trigonal ordered In0.5Al0.5P [No. 156], +3% isotropic strain within the (0001) plane / r²SCAN (remark: without LO-TO splitting) / maximum zone-center phonon frequency (no LO-TO splitting): 408 cm-1
zinc-blende CdTe [F-43m], +2.25% shear strain between [001] and [110] / PET-MAD-S 1.6+D3(BJ) (machine-learned potential) (remark: doubtful) / average κL at room temperature: 5.165 W/mK / mean κ_lat of the monoisotopic crystal at room temperature: 5.277 W/mK [measured: unstrained CdTe (F-43m): thermal conductivity 7.5 W/(m K) (300 K)]
trigonal HfPt2SSe5 [No. 156] / r2SCAN+rVV10 / volume: 22.2 Å3/atom
orthorhombic Zr2Zn2Al3In [No. 69] / LDA (remark: doubtful: it includes the strain energy of another functional's geometry) / E_mix (ref. ZrZnAl2 and ZrZnIn2, both P4/mmm): 19.19 meV/atom
triclinic Sn3As2SeS5 [No. 1], +1% isotropic strain within the (010) plane / GGA-PBEsol / lowest q = 0 optical phonon frequency ν_opt (minus sign if imaginary): 36.38 cm-1
monoclinic Al2Se5 [No. 12], uniaxial strain ε = -3% along [010] / DD-r2SCANH (remark: doubtful: the step to a band edge, which was taken from another method's bands, may not hold here) / calculated band gap: 2.44 eV
half-Heusler TiPtGe [No. 216], (001) in-plane biaxial strain of +1.6%, no out-of-plane cell relaxation / r²SCAN / mean nearest-neighbour (NN) spacing: 2.604 Å / shortest Pt–neighbor distance in the first coordination shell: 2.604 Å / maximum first-shell Pt–neighbour separation r_max: 2.604 Å
rhombohedral FeInF6 [No. 148] / GGA-PBEsol (remark: not the ground state) / lowest q = 0 optical phonon frequency ν_opt (minus sign if imaginary): 100.2 cm-1